Computed values

MoSnS2Se2 in P-6m2 by HSE06+D3(BJ) (remark: without LO-TO splitting) => highest zone-center phonon frequency 444 cm⁻¹
InAl3B2As6 in P3m1 by DFT-PBEsol (remark: without LO-TO splitting) => highest zone-center phonon frequency 614 cm⁻¹
ScRhAu2 in P4/mmm by DFT (LDA) (remark: without LO-TO splitting) => highest zone-center phonon frequency 237 cm⁻¹
CuCdGaTe3 in Cm by MACE-MPA-0 (machine-learned potential) (remark: without LO-TO splitting) => highest zone-center phonon frequency 191 cm⁻¹
WMo2 in P-1, +1.5% biaxial strain in the (010) plane by EAM (force field) (remark: without LO-TO splitting) => highest zone-center phonon frequency 276 cm⁻¹
PtAu2Zn3 in P4/mmm by SG4 (remark: without LO-TO splitting) => highest zone-center phonon frequency 200 cm⁻¹
WSSe in C2/m by r2SCAN+rVV10 (remark: without LO-TO splitting) => highest zone-center phonon frequency 370 cm⁻¹ [lab value: WSSe (Janus 2H-type monolayer, P3m1): highest zone-centre phonon = 420 cm⁻¹ (monolayer, 298 K, Raman)]
Zr4CdGa in I422, under uniaxial strain of +2% in the [110] direction by DFT-r2SCAN (remark: without LO-TO splitting) => highest zone-center phonon frequency 256 cm⁻¹
Mo3Au2 in I4/mmm, lattice fixed to that of Ta3Au2 by PET-OMAD-S (machine-learned potential) (remark: without LO-TO splitting) => highest zone-center phonon frequency 220 cm⁻¹
B2AsBi in P-4m2 by PET-OMAD-S (machine-learned potential) (remark: without LO-TO splitting) => highest zone-center phonon frequency 616 cm⁻¹
Li5NBr2 in Immm, under +3.38% shear between [010] and [100] by DFT-r2SCAN (remark: without LO-TO splitting) => highest zone-center phonon frequency 654 cm⁻¹
TaPt5 in Cmmm, external pressure of 2 GPa by PET-MAD-S 1.6 (machine-learned potential) (remark: without LO-TO splitting) => highest zone-center phonon frequency 177 cm⁻¹
Al6P3SbAs2 in Cm by GFN1-xTB (tight binding) (remark: without LO-TO splitting) => highest zone-center phonon frequency 419 cm⁻¹
BaSrAg2S2Se in Cm, at 3 GPa by DFT-PBEsol (remark: without LO-TO splitting) => highest zone-center phonon frequency 285 cm⁻¹
InGaB2P3Sb in Cm, lattice fixed to that of InGaB2As3Sb by DFT-r2SCAN (remark: without LO-TO splitting) => highest zone-center phonon frequency 615 cm⁻¹
V2Au in C2/m by DFT-HSE06 (remark: without LO-TO splitting) => highest zone-center phonon frequency 318 cm⁻¹
MgCdPt2O6 in R3 by MACE-MPA-0+D3(BJ) (machine-learned potential) (remark: without LO-TO splitting) => highest zone-center phonon frequency 585 cm⁻¹
HfSeTe in P3m1, at 1.5 GPa by rVV10 (remark: without LO-TO splitting) => highest zone-center phonon frequency 197 cm⁻¹
Cd2Zn2SeTe3 in Cm, lattice fixed to that of Mg2Zn2SeTe3 by DFT-r2SCAN (remark: without LO-TO splitting) => highest zone-center phonon frequency 190 cm⁻¹
A15 W, under biaxial strain of +1.5% in the (001) plane by spline MEAM (force field) (remark: without LO-TO splitting) => highest zone-center phonon frequency 246 cm⁻¹
HfZrLi2 in P4mm, lattice fixed to that of HfZrAg2 by MACE-MPA-0 (machine-learned potential) (remark: doubtful: it relaxed to a cell whose proportions differ from the given one's by over 8%; without LO-TO splitting) => highest zone-center phonon frequency 359 cm⁻¹
Hf3Ru2Pt in P4/mmm by DFT-HSE06 (remark: without LO-TO splitting) => highest zone-center phonon frequency 202 cm⁻¹
2H-TaS2 in P63/mmc by r2SCAN+D3(BJ) (remark: without LO-TO splitting) => highest zone-center phonon frequency 407 cm⁻¹ [lab value: highest zone-centre phonon = 400 cm⁻¹ (2H, Raman spectroscopy)]
CsRbAu2 in P4/mmm by DFT-r2SCAN (remark: without LO-TO splitting) => highest zone-center phonon frequency 87 cm⁻¹
Sr6SiGeO2 in Imm2, external pressure of 0.5 GPa by PET-OMAD-S (machine-learned potential) (remark: without LO-TO splitting) => highest zone-center phonon frequency 359 cm⁻¹
δ-WN in P-6m2, +1.5% shear strain between [0001] and [1-100] by DFT-r2SCAN (remark: without LO-TO splitting) => highest zone-center phonon frequency 494 cm⁻¹
Sc4YAlN6 in Amm2 by DFT-PBEsol (remark: without LO-TO splitting) => highest zone-center phonon frequency 647 cm⁻¹
C40 NbSi2 by DFT-PBEsol (remark: without LO-TO splitting) => highest zone-center phonon frequency 398 cm⁻¹
Fr6Se2IBr in P-6m2, under biaxial strain of -1% in the (0001) plane by DFT-r2SCAN (remark: without LO-TO splitting) => highest zone-center phonon frequency 142 cm⁻¹
NbPd2Cu in P4/mmm by HISS (remark: doubtful: it relaxed to a cell whose proportions differ from the given one's by over 8%; without LO-TO splitting) => highest zone-center phonon frequency 204 cm⁻¹
Cd5S2Se3 in R3m, under biaxial strain of -1% in the (0001) plane by DFT-r2SCAN (remark: without LO-TO splitting) => highest zone-center phonon frequency 292 cm⁻¹
K2NaH2F in Cm, +2.4% biaxial (001) strain at constant perpendicular cell length by DFT-PBEsol (remark: without LO-TO splitting) => highest zone-center phonon frequency 855 cm⁻¹